orthorhombic V₃BN (space group No. 63) was studied in r2SCAN, where its shear modulus equals 154 GPa and its Young's modulus equals 383 GPa.

Experiment gives CuScO2 (phase not stated) an optical gap of 3.3 eV. 2H-CuScO₂ (space group No. 194) was studied in r²SCAN+rVV10, where its computed band gap equals 2.5 eV.

orthorhombic Ti₄Ta₅O (space group No. 71) was studied in r2SCAN, where its bulk modulus equals 164 GPa.

Within r²SCAN+rVV10, ZnNb4S8 (space group F-43m) is found to have a volume of 19 Å³ per atom.

Sr2SnO4 (space group P42/ncm) was studied in r2SCAN, where its Fröhlich coupling α of the electrons equals 2.04, its binding of the electrons' large polaron equals 120.4 meV, its mass of the electrons' large polaron equals 0.596 mₑ, its Fröhlich coupling α of the holes equals 5.05, its binding of the holes' large polaron equals 312.7 meV and its mean energy of the longitudinal polar phonons equals 57 meV.

trigonal Al₂Ti₆N₉H₂ (space group No. 164) (spin-orbit: if heavy) was studied in r²SCAN with the coupling to phonons, where its Sommerfeld coefficient γ in r2SCAN, with any correction for spin-orbit coupling equals 16.37 mJ/(mol K²).

Within Boltzmann equation in PET-MAD, on a structure that the potential relaxed and DFT didn't, cubic OsS₂ (space group No. 205) (temperature: 300) is found to have a share of the lattice thermal conductivity that is tunnelling between modes at 300 K by the Boltzmann equation in a learned potential of 0.71 %, a share of the heat-carrying phonons' scattering that is by four-phonon collisions at 300 K by the Boltzmann equation in a learned potential of 6.8 %, a free path beyond which half of the heat is carried at 300 K by the Boltzmann equation in a learned potential of 97.0 nm, a lattice thermal conductivity along a at 300 K by the Boltzmann equation in a learned potential of 31.65 W/(m K), a lattice thermal conductivity along b at 300 K by the Boltzmann equation in a learned potential of 31.65 W/(m K) and a lattice thermal conductivity along c at 300 K by the Boltzmann equation in a learned potential of 31.65 W/(m K).

Within r2SCAN, orthorhombic Ti₃ON (space group No. 44) is found to have a magnetic moment of 0.0 μB per atom.

monoclinic AuS (space group No. 12) was studied in r2SCAN, where its magnetic moment equals 0.0 μB per atom.

Within r2SCAN, Ti4CN3 (space group R-3m) is found to have a formation energy of -1.7 eV per atom.

Within HSE06, hexagonal Mg₃VS₄ (space group No. 187) is found to have a computed least direct gap of 3.20 eV.

Within r²SCANh, tetragonal ScTaO₄ (space group No. 88) is found to have a static dielectric constant of 62.

monoclinic MoO₂Cl₂ (space group No. 9) was studied in r2SCAN, where its magnetic moment equals 0.0 μB per atom.

Within r2SCAN, rhombohedral TlYTe₂ (space group No. 166) is found to have a formation energy of -1.3 eV per atom.

cubic TiRuTe (space group No. 216) was studied in HSE06, on the structure from r²SCAN+rVV10, where its electronic permittivity in HSE06 equals 15.42.

Within r2SCAN, cubic Ti₃Cu₂O (space group No. 213) is found to have a mean ε2 of the transitions between bands from 800 to 2500 nm of 45.6, a mean absorption of a small sphere in water from 700 to 1350 nm of 5.5 μm² per μm³ and a mean absorption of a small sphere in water from 400 to 700 nm of 15.4 μm² per μm³.

Within Boltzmann equation in r²SCAN+rVV10, orthorhombic KBeP (space group No. 62) (temperature: 300) is found to have a mean lattice thermal conductivity at 300 K by the Boltzmann equation in r2SCAN of 4.04 W/(m K), a lattice thermal conductivity in r2SCAN with dispersion forces at 300 K in the worst direction of 1.35 W/(m K), a ratio of the lattice thermal conductivity in r2SCAN with dispersion forces at 300 K in the best direction to that in the worst of 6.9, a mean width of the phonons, as a share of their frequency, in r2SCAN with dispersion forces at 300 K of 2.1 % and a share of the lattice thermal conductivity that is tunnelling between modes at 300 K by the Boltzmann equation in r2SCAN of 5.00 %.

Zn4GeO6 (space group R3) was studied in HSE06, where its computed least direct gap equals 3.02 eV and its density equals 4.98 g/cm³.

Within r²SCAN+rVV10, tetragonal Ag₃InGa₂Se₆ (space group No. 82) is found to have a formation energy of -0.5 eV per atom.

monoclinic SrW₂O₆ (space group No. 12) was studied in Boltzmann equation in r²SCAN+U, where its share of the lattice thermal conductivity that is tunnelling between modes at 300 K by the Boltzmann equation in r2SCAN+U equals 4.64 % and its mean width of the phonons, as a share of their frequency, at 300 K by the Boltzmann equation in r2SCAN+U equals 2.10 %.

triclinic MoNOF₇ (space group No. 2) was studied in r²SCAN+rVV10, where its formation energy equals -2.1 eV per atom.

Within PBEsol, from the optical spectrum, Na6Zn5Mo11N22 (space group P3m1) (wavelength: 633, thickness: 10) is found to have a plasma energy of the free electrons of 2.85 eV.

In the lab, NbBO4 (I41/amd) shows a volume of 8.81 Å³/atom (diffraction). tetragonal NbBO₄ (space group No. 141) was studied in HSE06, where its volume equals 9 Å³ per atom.

Within r2SCAN, the (101) orthorhombic CdGaAlSiAs₄ surface (space group No. 17) is found to have a surface energy of 0.7 J/m².

Within r²SCAN+rVV10, the (021) surface of Ag2GeTe3 (space group Cc) is found to have a surface energy of 0.4 J/m².

orthorhombic InWO₄ (space group No. 62) (NM calculation) was studied in r2SCAN, where its density equals 6.01 g/cm³ and its cohesive energy equals 5.66 eV/atom.

the (110) monoclinic Cd₂NiO₄ surface (space group No. 12) (NM calculation) was studied in r²SCAN+U, where its surface energy equals 1.2 J/m².

the (0001) trigonal CaBi₂O₆ surface (space group No. 162) was studied in r2SCAN, where its ionization energy equals 6.3 eV.

Within r2SCAN, the (111) orthorhombic CaGeO₃ perovskite surface is found to have a surface energy of 1.2 J/m².

Within r²SCAN+rVV10, Ga2AsTe (space group P-3m1) is found to have a volume of 26 Å³ per atom.

orthorhombic Hf₂TiO₆ (space group No. 29) was studied in r²SCANh, where its electronic permittivity equals 4.87, its lowest optical vibration at Γ equals 60 cm⁻¹ and its highest vibration at Γ, with the longitudinal shift equals 858 cm⁻¹.

The (001) surface of Sc2RuAl (space group P4/mmm) was studied in r2SCAN, where its surface energy equals 1.5 J/m².